Calculated properties

lithium gallium sulfide in #122 was studied in r²SCAN, where its volume equals 20.0 Å³/atom. In experiments on LiGaS2 (Pna21), the volume is 19.90 Å³/atom (diffraction).

Within r2SCAN+rVV10 with HSE06 band edges, a film of AlSb(110) on AgAlTe2(110) is found to have a valence offset (film less substrate) of 0.490 eV and a conduction offset (film less substrate) of 0.0821 eV.